KSbSe₂ (C2/c, No. 15); r2SCAN; volume per atom: 33.5 Å^3/atom; vs measured: KSbSe2 (P-1): volume 30.48 Å³/atom (diffraction)
AgCuTiCl6 (R3); HSE06; calculated min. direct gap: 1.95 eV; ρ: 2.93 g/cm³; E_compound − E_competing phases: 40 meV per atom
NpOsB4 (Pbam); r2SCAN (remark: the magnetic order is undecided); magnetic moment: 0.00 μB per atom
Rh₃MnY₂ (R3̄m, No. 166); PBE; magnetic moment: 0.51 μB per atom
Al₂NiCaH (Pmn2₁, No. 31), no spin; r2SCAN; ρ: 3.19 g/cm³; E_coh per atom: 3.68 eV per atom; DOS at EF: 0.26 per eV per atom
SrGeB₂O₆ (P4cc, No. 103), no spin; r2SCAN; volume per atom: 10.8 Å^3/atom
AuCs₂OF (Cmcm, No. 63); HSE06; calculated min. direct gap: 2.55 eV; ρ: 4.71 g/cm³; E_compound − E_competing phases: 54 meV per atom
HgK₂I₄ (Fd3̄m, No. 227); r²SCAN+rVV10; ρ: 4.18 g/cm³; E_compound − E_competing phases: 54 meV per atom; E_coh per atom: 2.26 eV per atom; vs measured: HgK2I4 (phase not stated): density 4.29 g/cm³ (298 K)
BeMg₂H₆ (P1̄, No. 2); r2SCAN; formation energy per atom: -0.18 eV per atom
lithium chromium oxide (LiCrO₂) (R3m, No. 160); r²SCAN+U; magnetic moment: 0.00 μB per atom
H4P3O2Cl7 (P1); r²SCAN+D4; volume per atom: 21.4 Å^3/atom
Mg₂Cu₂O₅ (P1̄, No. 2); r²SCAN+rVV10; ρ: 4.83 g/cm³; E_compound − E_competing phases: 66 meV per atom; E_coh per atom: 4.55 eV per atom
copper iron selenide (CuFeSe₂) (P4̄2m, No. 111); r²SCAN+rVV10; formation energy per atom: -0.36 eV per atom
PdCs₂Br₂Cl₃ (Immm, No. 71); HSEsol; formation energy per atom: -1.36 eV per atom
LaPb₂CsF₈ (P3̄m1, No. 164); HSE06; calculated band gap Eg: 5.98 eV
cesium hexafluorouranate(V) (CsUF₆) (R3̄, No. 148); r2SCAN; ρ: 5.23 g/cm³; E_compound − E_competing phases: -66 meV per atom; E_coh per atom: 5.16 eV per atom